Compound & Space group & Case & Theory & Remark & Result & experiment \\
\hline
orthorhombic BaCa$_2$Pb & Cmcm & - & WC & - & electronic DOS in a window of about ±0.2 eV centered on the Fermi energy 0.571 states/eV per atom & - \\
tetragonal In$_5$PBi$_2$Sb$_2$ & I-4m2 & - & r2SCAN & - & volume per atom 34 Å^3/atom & - \\
trigonal PtCoCu$_2$Al$_6$ & P3m1 & - & vdW-DF-cx & - & electronic DOS in a window of about ±0.2 eV centered on the Fermi energy 0.234 states/eV per atom & - \\
Ba2CrNbO6 & Fm-3m & +1.6% uniaxial strain along [111], other dimensions held & r²SCAN+rVV10 & not the ground state & electron effective mass 0.62 m_e & - \\
Al5Ga3P4As4 & Cm & - & r2SCAN & - & cell length a 13.64 Å; unit cell dimension b 7.874 Å; length of lattice vector c 8.013 Å; ρ 3.598 g/cc; average nearest-neighbor distance ⟨d$_{NN}$⟩ 2.365 Å; ∠(a, c) of the conventional cell 124.6 deg & - \\
trigonal SrPdPO$_6$ & P312 & - & r2SCAN & doubtful: the average over energy may be far from the value at the Fermi level itself, and can even change the other way & electronic DOS in a window of about ±0.2 eV centered on the Fermi energy 0.578 states/eV per atom & - \\
triclinic AgGa$_3$AsPSe$_2$ & P1 & - & HSE06 & - & theoretical bandgap energy 1.3 eV & - \\
Mn5Al6 & Immm & - & MACE-MPA-0 (machine-learned potential) & without LO-TO splitting & highest-frequency Γ mode without LO–TO splitting 301 cm⁻¹ & - \\
orthorhombic SnO & Pmn2$_1$ & - & r²SCAN+D3(BJ) & - & theoretical bandgap energy 1.7 eV & SnO (P4/nmm): band gap = 0.7 eV \\
rhombohedral CuInSn & R-3m & - & PBEsol & - & volume per atom 21 Å^3/atom & - \\
rhombohedral ordered Ga$_{0.6}$Al$_{0.4}$P$_{0.8}$Sb$_{0.2}$ & R3m & - & r2SCAN & - & ΔH$_f$ -0.5 eV/atom & - \\
orthorhombic Fe$_5$Ni$_6$Ge & Immm & - & PET-OMat-S (machine-learned potential) & - & ΔH$_f$ -0.1 eV/atom & - \\